Computed values

| formula | space group | case | functional | remark | calculated band-gap energy [eV] | measured |
|---|---|---|---|---|---|---|
| TaCrC2 | P4/mmm, tetragonal | - | r²SCAN | - | 0.00 | - |
| hexagonal GeSb4Te7 | - | - | HSE06@PBE | doubtful: the step to a band edge, which was taken from another method's bands, may not hold here | 0.24 | GeSb4Te7 (amorphous): optical gap = 0.5 eV (film, optical transmission) |
| δ-CuTi | - | +3.6% uniaxial deformation along [100], cell otherwise fixed | r²SCAN | - | 0.00 | - |
| AlIn7P3Sb5 | P3m1, trigonal | - | r2SCAN+D3(BJ) | - | 0.00 | - |
| ScTaO4 | Cmmm | - | GW (G0W0 from LDA) | - | 4.31 | - |
| HfSnO4 | Cmmm | - | HSE06 | - | 3.85 | - |
| La2YLuO6 | P3m1 | - | PW91 | - | 4.06 | - |
| beta-InSe | P6_3/mmc, hexagonal | -1.5% isotropic strain within the (0001) plane | LDA | - | 0.56 | unstrained InSe (P63/mmc): band gap = 1.28 eV |
| K4CdP2 | R-3m | -1.6% uniaxial strain along [11-20] | MS2 | - | 1.15 | - |
| RhMn | Pm-3m, cubic | -1% isotropic strain within the (001) plane | PBEsol | - | 0.00 | - |
| Rb2ZrF6 | P-3m1 | - | r²SCAN | - | 7.52 | - |
| TiHfPb2O6 | P4mm, tetragonal | - | WC | - | 2.42 | - |
| H2ZnSO5 | P-1, triclinic | - | LDA | - | 4.41 | - |
| Zn4MgO5 | I-4m2, tetragonal | -2.25% uniaxial deformation along [001], cell otherwise fixed | r2SCAN+D4 | - | 1.61 | Mg0.2Zn0.8O (wurtzite, P63mc): band gap = 3.58 eV (film, 300 K, UV-Vis transmittance and reflectance) |
| GeSi5 | C2/m | - | PBEsol | - | 0.43 | - |
| SiGe | P3m1 | +3% biaxial strain in the (0001) plane | mBJ | - | 0.57 | Si0.5Ge0.5 (alloy, amorphous): optical gap = 1.43 eV (film, hydrogenated a-Si,Ge:H, about 50 at.% Ge, magnetron sputtered, Tauc plot) |